Simulation summary

scandium titanium boride (ScTiB$_{3}$) in #63 by DFT (r2SCAN) => colour CIELAB (L*) 73, colour CIELAB (a*) -1, colour CIELAB (b*) 0.00, colour CIELAB (C*) 1
cerium cobalt bromide (Ce$_{6}$CoBr$_{10}$) in #2 by r2SCAN+rVV10 (remark: One compound that might be among its lowest competing phases, Ce7CoBr12 (from Alexandria, space group R-3, with 20 atoms in its primitive cell), went uncalculated, so the energy above the hull may be too low) => energy above hull 14 meV/atom
Ca$_{2}$Ir$_{3}$Al$_{9}$ intermetallic in #63 by DFT (r2SCAN) => absorption of a small sphere in water (400 to 700 nm) 13 μm²/μm³, absorption of a small sphere in water (700 to 1350 nm) 7.6 μm²/μm³
BaNiSn intermetallic in #62 by DFT (r2SCAN) => field gradient Vzz (Ba) -6.99 ×10²¹ V/m², field gradient's asymmetry (Ba) 0.10, quadrupole coupling size (Ba) 39.9 MHz, highest NQR line (Ba) 20.0 MHz, field gradient Vzz (Ni) -2.75 ×10²¹ V/m², field gradient's asymmetry (Ni) 0.90
Li6CdI8 in Fm-3m by r2SCAN+rVV10 => theoretical band gap 2.72 eV
lead manganite in #13 by hybrid DFT (HSE06) => theoretical band gap 0.09 eV
barium silver phosphide (BaAgP) in #194 by r2SCAN+rVV10 => field gradient Vzz (Ba) -3.39 ×10²¹ V/m², field gradient's asymmetry (Ba) 0.00, quadrupole coupling size (Ba) 19.4 MHz, highest NQR line (Ba) 9.68 MHz, field gradient Vzz (Ag) 23.5 ×10²¹ V/m², field gradient's asymmetry (Ag) 0.00
Ca3Zn9Al2 in Immm by DFT (r2SCAN) => permittivity at 633 nm (ε1) -14, permittivity at 633 nm (ε2) 22
Y$_{2}$Ag$_{2}$Al intermetallic in #71 by DFT (r2SCAN) => electrons per atom (filled shells, Y 4d) 2.0, band centre from the Fermi level (filled shells, Y 4d) -1.93 eV, electrons per atom (filled shells, Ag 4d) 9.7, band centre from the Fermi level (filled shells, Ag 4d) -5.59 eV, electrons per atom (filled shells, Al 3p) 2.8, band centre from the Fermi level (filled shells, Al 3p) -2.21 eV
YEuSi$_{4}$N$_{7}$ in #186 by DFT (r2SCAN) => hole mass (in the ab plane) 13 m_e, hole mass (along c) 24 m_e
LaHS in #194 by DFT (r2SCAN) => quadrupole coupling size (H) 0.028 MHz, highest NQR line (H) 0.021 MHz, field gradient Vzz (S) 0.66 ×10²¹ V/m², field gradient's asymmetry (S) 0.00, quadrupole coupling size (S) 1.12 MHz, highest NQR line (S) 0.558 MHz
yttrium zirconium nickel phosphide (YZrNi$_{2}$P$_{2}$) in #194 by DFT (r2SCAN) => elastic constant (C11) 296 GPa, elastic constant (C12) 123 GPa, elastic constant (C13) 91.1 GPa, elastic constant (C33) 220 GPa, elastic constant (C44) 90.5 GPa
cobalt nickel antimonide (CoNiSb$_{4}$) in #10, 121Sb Mössbauer parameters by DFT (r2SCAN) => mean isomer shift against InSb -0.53 mm/s
tantalum tungsten gallium carbide (Ta$_{4}$W$_{2}$Ga$_{3}$C$_{3}$) in #15 by DFT (r2SCAN) => theoretical band gap with spin-orbit coupling 0.00 eV
TiPtZn intermetallic in #63 by DFT (r2SCAN) => elastic constant (C44) 21.4 GPa, elastic constant (C55) 81.0 GPa, elastic constant (C66) 81.0 GPa
IrCuGa$_{4}$ intermetallic in #141 by DFT (r2SCAN) => wavelength (dip in reflectance) 440 nm, reflectance (dip in reflectance) 49 %
La3IrIn3Ge2 in P-62m by DFT (r2SCAN) => mean interband ε2 from 800 to 2500 nm 17
GeOSe in #5 by r2SCAN+rVV10 => gap slope with pressure -156 meV/GPa, theoretical gap slope with log volume 2.49 eV, theoretical least direct gap slope with log volume 1.87 eV, hydrostatic bulk modulus 16.0 GPa
C9H11NO3S in P-1 by r2SCAN+rVV10 => distance to the next valence band 0.43 eV
calcium copper germanide (CaCu$_{4}$Ge$_{2}$) in #166 by DFT (r2SCAN) => nearest neighbours (Cu–Ge) 2.43 Å, nearest neighbours (Cu–Cu) 2.47 Å, nearest neighbours (Ca–Ge) 3.07 Å
C$_{3}$H$_{7}$NO$_{2}$ in #19 by hybrid DFT (HSE06) => theoretical band gap 7.03 eV
Nb3B2As in P63/mmc by DFT (r2SCAN) => absorption of a small sphere in water (400 to 700 nm) 11 μm²/μm³, absorption of a small sphere in water (700 to 1350 nm) 4.7 μm²/μm³
La$_{2}$CuGa$_{3}$ intermetallic in #187 by DFT (r2SCAN) => width of hyperbolic range 0.00 eV, mean interband ε2 from 800 to 2500 nm 34
cesium silver iodide (Cs$_{4}$AgI$_{3}$) in #65 by r2SCAN+rVV10 => nearest neighbours (Cs–Ag) 3.78 Å, nearest neighbours (Cs–I) 3.82 Å
barium tin ruthenium oxide (BaSnRuO$_{6}$) in #163 by DFT (r2SCAN) => Curie Weiss temperature -65 K
MgAs$_{2}$Se$_{4}$ in #166 by r2SCAN+rVV10 shifted to the HSE06 gap => refractive index at long wavelengths 4.02, electronic permittivity 16.1, refractive index at 589 nm 5.34, birefringence at long wavelengths 0.416, birefringence at 589 nm 1.286, onset of direct absorption at 1 per μm 1.49 eV
K$_{4}$MgCdSn$_{2}$ intermetallic in #187 by DFT (r2SCAN) => colour CIELAB (L*) 75, colour CIELAB (a*) 1, colour CIELAB (b*) -2, colour CIELAB (C*) 2
C14 Be$_{2}$W by DFT (r2SCAN) => absorption of a small sphere in water (400 to 700 nm) 11 μm²/μm³, absorption of a small sphere in water (700 to 1350 nm) 3.8 μm²/μm³
NiRu$_{2}$Ga$_{3}$ intermetallic in #123 by DFT (r2SCAN) => electrons per atom (filled shells, Ni 3d) 8.9, band centre from the Fermi level (filled shells, Ni 3d) -2.02 eV, electrons per atom (filled shells, Ru 4d) 7.5, band centre from the Fermi level (filled shells, Ru 4d) -2.13 eV, electrons per atom (filled shells, Ga 4s) 1.0, band centre from the Fermi level (filled shells, Ga 4s) -7.60 eV
palladium platinum germanide (PdPtGe$_{2}$) in #26 by DFT (r2SCAN) => reflectance (450 nm) 53 %, reflectance (550 nm) 54 %, reflectance (633 nm) 52 %, reflectance (650 nm) 52 %
YNiIn intermetallic in #189 by DFT (r2SCAN) (remark: metallic, and in good metals electrons carry most of the heat) => electronic thermal conductivity by Wiedemann Franz at 300 K 16 W/(m K), bulk over shear modulus 2.86, longitudinal sound speed 4.34 km/s, transverse sound speed 2.12 km/s, mean sound speed 2.38 km/s, Debye temperature 261 K, minimum lattice thermal conductivity 0.65 W/(m K)
rubidium thulium mercury telluride (RbTmHgTe$_{3}$) in #63 by hybrid DFT (HSE06) (remark: 4f levels left out) => theoretical least direct gap 1.62 eV, theoretical band gap with spin-orbit coupling 1.40 eV, theoretical least direct gap with spin-orbit coupling 1.40 eV